Computed values

Se3Zr [No. 11], under uniaxial strain of +2% in the [010] direction by GFN1-xTB (tight binding) => mean atomic volume 22 Å3/atom [lab value: unstrained Se3Zr (P21/m): volume 23.74 Å³/atom (diffraction)]